Computed values

According to PBEsol+D3, B1 MgS has a mean atomic volume of 17.1 Å^3/atom. As measured, it has a volume of 17.61 Å³/atom (diffraction).
At the SCAN level, ScP2 (P6/mmm) shows a mean atomic volume of 16.8 Å^3/atom.
At the GFN1-xTB (tight binding) level, hexagonal GaN (at 6 GPa) shows a mean atomic volume of 12.3 Å^3/atom. As measured, GaN (P63mc) at ambient pressure has a volume of 11.52 Å³/atom (diffraction).
According to PET-OMat-S (machine-learned potential), SiSn (P-6m2) has a mean atomic volume of 27.9 Å^3/atom.
According to PET-OMat-S (machine-learned potential), AuPd2In (P3m1) has a mean atomic volume of 17.8 Å^3/atom.
At the DFT (PBE) level, Sc2C (R-3m) shows a mean atomic volume of 17.8 Å^3/atom.
According to DFT (PBEsol), ZrP2 (P6/mmm) has a mean atomic volume of 15.9 Å^3/atom. In experiments on ZrP2 (Pnma), the volume is 16.69 Å³/atom (diffraction).
According to rSCAN, Li2RhAl (F-43m) has a mean atomic volume of 13.3 Å^3/atom. Experimentally, it has a volume of 13.57 Å³/atom (diffraction).
At the PET-OMat-S (machine-learned potential) level, hexagonal close-packed Lu shows a mean atomic volume of 29.5 Å^3/atom. Experimentally, it has a volume of 29.50 Å³/atom (diffraction).
According to EAM (force field), β-CoAl has a mean atomic volume of 13.1 Å^3/atom.
According to DFT (PBEsol), ordered Mg0.5Zn0.5O (R-3m) (+1.5% biaxial strain in the (0001) plane) has a mean atomic volume of 9.7 Å^3/atom.
At the BLYP level, AlB2N2P (P3m1) (-1% biaxial strain in the (0001) plane) shows a mean atomic volume of 9.9 Å^3/atom.
According to DFT (PBEsol), 3C-GaP has a mean atomic volume of 20.1 Å^3/atom. Measurements on GaP (F-43m) find a volume of 20.24 Å³/atom (diffraction).
According to DFT-LDA, Heusler LiAg2Sn (Fm-3m) has a mean atomic volume of 16.9 Å^3/atom. In the lab, it shows a volume of 17.90 Å³/atom (293 K, diffraction).
At the r2SCAN meta-GGA level, RuWMo2 (Fm-3m) shows a mean atomic volume of 15.3 Å^3/atom.
According to MEAM (force field), L12 TiPd3 (Pm-3m) (-0.8% uniaxial strain along [001]) has a mean atomic volume of 14.9 Å^3/atom. When unstrained TiPd3 (Pm-3m) is measured, the volume is 13.94 Å³/atom (diffraction).
According to DFT (PBE), Sr3Ag (Pm-3m) has a mean atomic volume of 40.9 Å^3/atom.
At the PET-OMAD-S (machine-learned potential) level, CaWO4 (I41/amd) shows a mean atomic volume of 14.9 Å^3/atom. As measured, CaWO4 (I41/a) has a volume of 13.02 Å³/atom (298 K, diffraction).
According to PET-OMAD-S (machine-learned potential), wurtzite AlN (P63mc) (+2.4% biaxial strain in the (0001) plane) has a mean atomic volume of 10.8 Å^3/atom. In the lab, unstrained AlN (P63mc) shows a volume of 10.43 Å³/atom (diffraction).
At the DFT (PBEsol) level, ordered Ta0.75Nb0.25P (C2) shows a mean atomic volume of 15.5 Å^3/atom.
At the WC level, TiSiC2 (R3m) (+1% biaxial strain in the (0001) plane) shows a mean atomic volume of 11.8 Å^3/atom.
According to PBE+D3, B2NP (Cm) (+0.75% uniaxial strain along [010]) has a mean atomic volume of 9.7 Å^3/atom.
At the DFT (PBEsol) level, chalcopyrite-type NaPN2 shows a mean atomic volume of 10.9 Å^3/atom. In experiments on NaPN2 (I-42d), the volume is 10.78 Å³/atom (diffraction).
At the GFN1-xTB (tight binding) level, zinc-blende AlAs (F-43m) (at 2 GPa) shows a mean atomic volume of 21.1 Å^3/atom. In the lab, AlAs (F-43m) at ambient pressure shows a volume of 22.67 Å³/atom (diffraction).
According to AM05, zincblende HgSe (at 8 GPa) has a mean atomic volume of 25.8 Å^3/atom. Experimentally, HgSe (F-43m) at ambient pressure has a volume of 27.98 Å³/atom (diffraction).
At the DFT (PBE) level, Ca2MoWO8 (I-4) shows a mean atomic volume of 13.5 Å^3/atom.
At the DFT (PBEsol) level, rocksalt CdO shows a mean atomic volume of 12.9 Å^3/atom. In experiments on CdO (Fm-3m), the volume is 12.95 Å³/atom (diffraction).
At the r2SCAN meta-GGA level, Na (Im-3m) (+1% biaxial strain in the (110) plane) shows a mean atomic volume of 38.0 Å^3/atom. Experimentally, unstrained Na (Im-3m) has a volume of 37.98 Å³/atom (78 K, diffraction).
According to r2SCAN meta-GGA, TaNbCN (Pmm2) has a mean atomic volume of 11.1 Å^3/atom.
According to DFT (PBEsol), rock-salt ScSe (Fm-3m) has a mean atomic volume of 19.6 Å^3/atom. Experiment gives it a volume of 20.09 Å³/atom (diffraction).
At the MEAM (force field) level, MoSi2-type Ti2Pd (I4/mmm) (+0.75% biaxial strain in the (001) plane) (remark: doubtful: it relaxed to a cell whose proportions differ from the given one's by over 8%) shows a mean atomic volume of 16.2 Å^3/atom. Measurements on unstrained Ti2Pd (I4/mmm) find a volume of 16.00 Å³/atom (diffraction).
At the AM05 level, MgAgAs-type LuNiSb shows a mean atomic volume of 19.6 Å^3/atom. In the lab, it shows a volume of 20.04 Å³/atom (diffraction).